When Y3VO6 (R-3) is calculated with r²SCAN+U, the bulk modulus B is 159 GPa.
We ran DFT (r2SCAN) on the titanium tin nitride Ti3SnN2 (P63/mmc) and found that its bulk modulus B is 182 GPa.
When alpha-BiFeO3 is calculated with r²SCAN+rVV10, the bulk modulus B is 122 GPa. Experiment gives BiFeO3 (R3c) a bulk modulus of 100 GPa (powder, synchrotron XRD in a diamond anvil cell at room temperature).
We ran DFT (r2SCAN) on intermetallic Ti5VRh6 (Immm) and found that its bulk modulus B is 205 GPa.
When the praseodymium iridium silicide Pr2IrSi2 (C2/m) is calculated with DFT (r2SCAN), the bulk modulus B is 89 GPa.
When Fe7Si4O16 (P-1) is calculated with r²SCAN+U, the bulk modulus B is 126 GPa.
When the praseodymium iridium boride PrIr3B2 (P6/mmm) is calculated with DFT (r2SCAN), the bulk modulus B is 226 GPa.
We ran DFT (r2SCAN) on intermetallic AcNi2 (P6/mmm) and found that its bulk modulus B is 84 GPa.
We ran r²SCAN+rVV10 on the protactinium manganese silicide PaMnSi2 (Pnma) and found that its bulk modulus B is 128 GPa.
When Rb2ThSi3O9 (P63/m) is calculated with DFT (r2SCAN), the bulk modulus B is 55 GPa.
When BaAu2GeSe4 (I222) is calculated with r²SCAN+rVV10, the bulk modulus B is 34 GPa.
When intermetallic Pd2Al (Cmmm) is calculated with DFT (r2SCAN), the bulk modulus B is 176 GPa.